Computed values

crystal & space group & system & experiment & functional & bulk modulus [GPa] \\
\hline
wurtzite boron phosphide & - & - & BP (F-43m): bulk modulus 173 GPa & vdW-DF-C09 & 165 \\
Ge₃C & P3m1, No. 156 & - & - & MACE-MPA-0 (machine-learned potential) & 82 \\
CdPbSe₂ & R-3m, No. 166 & - & - & PET-OMAD-S (machine-learned potential) & 57 \\
Mn₂Mg₂N & P4/mmm, No. 123 & - & - & PET-OMat-S (machine-learned potential) & 64 \\
Y₂GaN₃ & P3m1, No. 156 & - & - & DFT (PBEsol) & 123 \\
HfO₂ (hafnium oxide) & Pca2₁, No. 29 & - & HfO2 (PbCl2 type, Pnma): bulk modulus 340 GPa & PET-OMat-S (machine-learned potential) & 206 \\
CdK₄As₂ & R-3m, No. 166 & same cell size and shape as K₄ZnAs₂ & - & DFT (PBEsol) & 20 \\
δ-WN & P-6m2 & - & bulk modulus 342 GPa (powder, hydrostatic volume compression) & PET-OMAD-S (machine-learned potential) & 361 \\
matlockite-type BaFCl & P4/nmm & - & bulk modulus 62 GPa & DFT (PBE) & 41 \\
pyrite-type ruthenium dioxide & - & - & bulk modulus 399 GPa (cubic Pa-3) & DFT (r2SCAN) & 312 \\
Ni₉Fe₂Mn & P-3m1, No. 164 & - & - & SevenNet-l3i5 (machine-learned potential) & 187 \\
Ca₂AsCl & P3m1, No. 156 & - & - & PET-MAD-S 1.6 (machine-learned potential) & 36 \\
AlGa4As5 & I-4 & - & - & GFN1-xTB (tight binding) & 51 \\
δ′-niobium nitride & - & - & NbN (hexagonal epsilon-NbN, P63/mmc): bulk modulus 373.3 GPa (ceramic, 300 K, ultrasonic interferometry) & DFT (LDA) & 358 \\
rock-salt RbF & Fm-3m & - & bulk modulus 30.1 GPa (4.2 K) & DFT (PBE) & 25 \\
cubic double perovskite BiInCs₂Br₆ & - & - & - & DFT (PBE) & 20 \\
zinc-blende hafnium carbide & - & - & HfC (Fm-3m): bulk modulus 241 GPa (298 K) & DFT (PBE) & 159 \\
Ni₂PdPt & I4/mmm, No. 139 & - & - & EAM (force field) & 200 \\
GaAs (gallium arsenide) & Fm-3m, No. 225 & same cell size and shape as InAs & unstrained GaAs (cubic, F-43m): bulk modulus 75 GPa & PBE+D3(BJ) & 27 \\
Al₃PAs₂ & P3m1, No. 156 & same cell size and shape as Ga₃PAs₂ & - & PET-OMat-S (machine-learned potential) & 69 \\
FeMnW₂ & P4/mmm, No. 123 & - & - & PET-OMat-S (machine-learned potential) & 233 \\
AlYN₂ & R-3m, No. 166 & - & - & MACE-MPA-0 (machine-learned potential) & 186 \\
CoMnPI & P3m1, No. 156 & - & - & PET-OMat-S (machine-learned potential) & 37 \\
Ga₄InYN₆ & Cm, No. 8 & - & - & PET-MAD-S 1.6+D3(BJ) (machine-learned potential) & 169 \\
SiSn & R-3m, No. 166 & - & - & DFT (r2SCAN) & 56 \\
Mg₂PI & R3m, No. 160 & - & - & PBE+D3(BJ) & 29 \\
GdAuSn & F-43m & - & - & MACE-MPA-0 (machine-learned potential) & 87 \\
BaTiO₃ (barium titanate) & Pm-3m, No. 221 & same cell size and shape as BaSnO₃ & unstrained BaTiO3 (cubic perovskite, Pm-3m): bulk modulus 200 GPa & DFT (LDA) & 113 \\
SnGe & R-3m, No. 166 & - & - & GFN1-xTB (tight binding) & 54 \\
hexagonal close-packed zirconium & - & - & bulk modulus 91 GPa (polycrystal, crystal bar) & DFT (r2SCAN) & 95 \\
Sb₂Te₃ (antimony telluride) & R-3m, No. 166 & - & bulk modulus 36.1 GPa (alpha, rhombohedral, powder, equation of state from earlier experiments) & PBE+D3(BJ) & 41 \\
CuGaS₂ (copper gallium sulfide) & P3m1, No. 156 & - & CuGaS2 (chalcopyrite, I-42d): bulk modulus 97 GPa & PET-OMAD-S (machine-learned potential) & 77 \\